Crystal & Space group & Case & measured & Theory & Result \\
\hline
B3O4F & Pnma & - & - & evGW0 from r2SCAN & minimum vertical QP gap in eigenvalue-only self-consistent GW with fixed W (evGW0) 11.15 eV \\
cubic LaTiO$_{3}$ & Pm$\bar{3}$m & double counting: following, kelvin: 600 & LaTiO3 (perovskite): band gap 0.2 eV (Mott insulator) & PBEsol+DMFT at 600 K, paramagnetic & band gap of the paramagnetic state from DMFT 0.0 eV; DMFT mass enhancement 1/Z 1.4; electronic specific heat coefficient γ per formula unit from dynamical mean-field theory 7.1 mJ/(mol K²); largest screened local moment along one axis from paramagnetic DMFT 0.2 μ_B; largest equal-time local moment along one axis in DMFT 1.31 μ_B \\
Nb6C3Te5 & P31m & - & - & DFT-PBE & V/N 22.2 Å³/atom \\
cubic FeIr$_{3}$ & Pm$\bar{3}$m & - & - & DFT-PBE & maximum on-site magnetic moment 2.54 μ_B; magnetic polarization J 0.00 T; magnitude of the spin polarization at the Fermi level 0.0 %; E(lowest non-FM order) − E(FM) -136 meV per magnetic atom \\
monoclinic Li$_{2}$CuO$_{2}$ & C2/m & - & Li2CuO2 (Immm): density 3.68 g/cm³ (single crystal, X-ray diffraction) & DFT (r2SCAN) & ρ$_{calc}$ 3.98 g/cm3; energy above the convex hull of competing phases 31 meV per atom; atomization energy per atom 4.07 eV atom⁻¹ \\
Ba2CaCl6 & P21/c & - & - & r2SCAN+rVV10 & ρ$_{calc}$ 3.34 g/cm3; energy above the convex hull of competing phases 42 meV per atom; atomization energy per atom 4.53 eV atom⁻¹ \\
rhombohedral MnNiSb & R$\bar{3}$m & - & MnNiSb (F-43m): volume 17.29 Å³/atom (diffraction) & DFT (r2SCAN) & V/N 17.1 Å³/atom \\
hexagonal TiPdSn & P$\bar{6}$2m & - & - & DFT (r2SCAN) & net magnetization 0.00 μB/atom \\
rhombohedral Co$_{2}$Ni & R$\bar{3}$m & - & - & DFT (r2SCAN) & ρ$_{calc}$ 9.20 g/cm3; energy above the convex hull of competing phases 10 meV per atom; atomization energy per atom 4.71 eV atom⁻¹; DOS(E$_{F}$) 0.59 per eV per atom \\
monoclinic NaMnV$_{2}$S$_{6}$ & C2/m & - & - & DFT (r2SCAN) & ρ$_{calc}$ 3.04 g/cm3; energy above the convex hull of competing phases 4 meV per atom; atomization energy per atom 4.23 eV atom⁻¹ \\
cubic LuFeNi$_{4}$ & F$\bar{4}$3m & - & - & DFT (r2SCAN) & maximum on-site magnetic moment 3.34 μ_B; magnetic polarization J 0.68 T; magnitude of the spin polarization at the Fermi level 76 %; E(lowest non-FM order) − E(FM) 164 meV per magnetic atom \\
rhombohedral K$_{2}$CaY$_{2}$Se$_{5}$ & R3m & - & - & r2SCAN+rVV10 & relative mass loss Δm/m$_{0}$ for the first Se removal step 45.7 % \\